DFT results

Q: What does rev-vdW-DF2 give for hexagonal WC (P-6m2)?
A: The v_L is 7.06 km/s, the transverse sound velocity v_t is 4.28 km/s and the Debye temp. is 642 K.
In experiments on it, the longitudinal speed of sound is 7.04 km/s (ceramic, hot-pressed, 2.8 wt% W2C, about 1% porosity), the transverse speed of sound is 4.4 km/s (ceramic, 98.5% dense, sound velocity measurement) and the Debye temperature is 617 K (from elastic constants, per gram-atom basis, average or preferred value).

Task: estimate the rev-vdW-DF2 result for half-Heusler BiLuPt.
Answer: v_L 3.40 km/s, transverse sound velocity v_t 1.77 km/s and Debye temp. 203 K
Experiment gives it a Debye temperature of 190 K (cubic half-Heusler, calorimetric, specific heat).